Simulation summary

1. SiO₂ [R32], at p = 5 GPa: r2SCAN meta-GGA V/N 14.7 A^3/atom; vs expt.: SiO2 (P3221) at ambient pressure: volume = 12.56 Å³/atom (diffraction)
2. wurtzite CdSe: DFT (PBEsol) V/N 28.1 A^3/atom; vs expt.: volume = 28.05 Å³/atom (diffraction)